With GLLB-SC, we obtain for InAl2Sb3 (space group P3m1) (-0.5% uniaxial strain along [0001]) a calculated band gap of 1.51 eV.
With DFT (PBE), we obtain for tetragonal strontium nickel molybdate (remark: not the ground state) a calculated band gap of 0.75 eV. Experiment gives Sr2NiMoO6 (I4/m) a band gap of 2.1 eV (nanostructure, optical absorption).
With DFT (PBE), we obtain for Li2TaNbO6 (space group R3) a calculated band gap of 3.44 eV.
With DFT (PBEsol), we obtain for Cu2Co5Ni (space group P4/mmm) a calculated band gap of 0.00 eV.